First-principles data

| crystal | space group | system | functional | remark | result | lab value |
|---|---|---|---|---|---|---|
| CaSrBaF<sub>6</sub> | Imm2, No. 44 | - | DD-RSH-CAM | - | theoretical direct band gap 12.80 eV | - |
| ordered HfTa<sub>0.5</sub>Nb<sub>1.5</sub>N<sub>3</sub> | R32, No. 155 | - | PBEsol | - | bulk elastic modulus 320 GPa | - |
| GaBP<sub>2</sub> | P3m1, No. 156 | - | WC | - | theoretical direct band gap 1.012 eV | - |
| stannite SnCoAg<sub>2</sub>S<sub>4</sub> | - | -1.6% (100) biaxial strain | HSE06 | - | highest phonon frequency at q = 0 for the cell used in the calculation 358.8 cm-1; largest local spin magnetic moment μ<sub>spin</sub> 2.586 μ_B; E<sub>strained</sub> − E<sub>unstrained</sub> 1.968 meV per atom; average in-plane stress (tensile positive) -0.853 GPa | - |
| Ba2SeH2 | P-3m1 | - | r2SCAN+D4 | - | volume 27.1 Å^3/atom | - |
| Ni<sub>2</sub>Pt<sub>2</sub>W | C2/m, No. 12 | - | SevenNet-0 (machine-learned potential) | doubtful: it relaxed to a cell whose proportions differ from the given one's by over 8% | volume 13.6 Å^3/atom | - |
| PtSi<sub>2</sub> | Pnnm, No. 58 | - | MACE-MPA-0 (machine-learned potential) | - | formation energy -0.48 eV per atom | - |
| delta-WN | - | +2% (10-10) biaxial strain | LDA | - | volume 10.1 Å^3/atom | unstrained WN (P-6m2): volume = 10.23 Å³/atom (diffraction) |
| GeGa<sub>2</sub>O<sub>4</sub> | Ama2, No. 40 | +2% biaxial strain parallel to (010), zero out-of-plane strain | r2SCAN | - | ε<sub>s</sub> 8.8 | - |
| AuPt<sub>2</sub>Hf | I4/mmm, No. 139 | - | PET-MAD-S 1.6 (machine-learned potential) | - | bulk elastic modulus 183 GPa | - |
| Rb₂LiSbCl₆ | Fm3̄m, #225 | - | r2SCAN | - | theoretical direct band gap 3.678 eV | - |
| TaTi3V2Cu2 | Pmm2 | - | BEEF-vdW | - | DOS within ~0.4 eV of E<sub>F</sub> 1.094 states/eV per atom; enthalpy of mixing ΔH<sub>mix</sub> from the P42/mmc end members Ti<sub>2</sub>VCu and Ta<sub>2</sub>VCu -13.44 meV per atom | - |